Calculated properties

crystal & symmetry & system & functional & remark & calculated bandgap energy [eV] & observed \\
\hline
Br2 Cd2 Cl4 K1 Rb1 & I4/mmm & - & HLE17 & - & 2.48 & - \\
Ag2 Rh3 Zn1 & P4/mmm & - & PBEsol+DMFT & - & 0.00 & - \\
Pb1 S3 Se1 Zn2 & Cm & using the Zn2SnSeS3 cell parameters & evGW@r²SCAN & - & 1.72 & - \\
Mo3 S8 W1 & P-6m2 & applied [1-100]–[0001] shear of +2.25% & HSE06+D3(BJ) & - & 1.21 & - \\
K2HfTeO6 & Fm-3m & -2.4% uniaxial strain along [001] & DFT-HSE06 & - & 4.49 & - \\
Mg3Zn4O7 & R3m & +2% biaxial strain in the (0001) plane & DFT-PBEsol & - & 1.18 & - \\
Al2 In1 P3 & P3m1 & biaxially strained by +1% in the (0001) plane, cell otherwise fixed & revM06 & - & 3.35 & - \\
Li2BaSrP2 & P-3m1 & - & DFT-HSE06 & - & 1.71 & - \\
Al1 As4 Ga1 In2 & P3m1 & - & PBEsol0 & - & 1.17 & - \\
Cs1 H2 N1 & Cm & - & PBEsol+SOC & - & 1.82 & - \\
Hf1 Se1 Te1 & P3m1 & pressure: 1.5 GPa & r²SCAN+rVV10 & - & 0.00 & - \\
Hf1 O7 Si2 V1 & C2 & - & DFT-r2SCAN & - & 1.90 & - \\
F6 Mg1 Pd1 & Fm-3m & - & DD-RSH-CAM & - & 7.97 & - \\
C1 Pb2 Si1 & P3m1 & - & DFT-HSE06 & - & 0.00 & - \\
indium orthovanadate & I4_1/a & - & CAM-B3LYP & - & 6.27 & - \\
Mo1 Ta1 W2 & Fm-3m & - & DFT-HSE06 & - & 0.00 & - \\
Cd2Zn2SeTe3 & P-4m2 & - & DFT (LDA) & - & 0.69 & - \\
Al1 Ba1 Ga3 & I4mm & - & r²SCAN+rVV10+SOC & - & 0.00 & - \\
2H-silver gallate & P6_3/mmc & - & DD-PBE0 & - & 1.99 & AgGaO2 (α, R-3m): band gap = 2.4 eV \\
Al5 As2 P3 & R3m & - & DFT (LDA) & - & 1.14 & - \\
Rb2TiCl4Br2 & I4/mmm & +1.6% biaxial strain in the (001) plane & SCAN0 & - & 4.03 & - \\
Cl6 Cs1 Pb1 Tl1 & P312 & (11-20) biaxial strain, ε = -1% & HISS & - & 3.48 & - \\
CaZnOS & P63mc & - & DFT-HSE06 & - & 4.06 & band gap = 4.27 eV (powder, diffuse reflectance) \\
LaAg4 & I4/mmm & - & HSEsol & - & 0.00 & - \\
Cd1 Pb3 Se4 & Pm-3m & - & HSEsol & - & 0.00 & - \\
hexagonal zinc monosulfide & - & +2.25% [1-100] uniaxial strain & DFT-HSE06 & - & 3.21 & unstrained ZnS (2H, P63mc): band gap = 3.91 eV (2 K, gap at Gamma) \\
hafnium(IV) chloride & I4_1/amd & - & DFT-r2SCAN & - & 3.42 & - \\
SnSiO3 & R-3 & on the lattice of ZnSiO3 & GW (G0W0 from HSE06) & doubtful: a control may not isolate what it is meant to, or may not be quite as described & 1.72 & - \\
O8 Si1 Sn6 & F-43m & - & DFT (LDA) & - & 1.48 & - \\
cubic perovskite strontium metagermanate & - & pressure: 10 GPa & WC & - & 0.81 & SrGeO3 (cubic perovskite, Pm-3m) at ambient pressure: band gap = 2.7 eV \\
Ge1 La1 P1 Ru2 & I4mm & (001) biaxial strain, ε = -1% & r²SCAN+D3(BJ)-ATM & - & 0.00 & - \\
CaNi3 & R-3m & - & DFT-HSE06 & - & 0.00 & - \\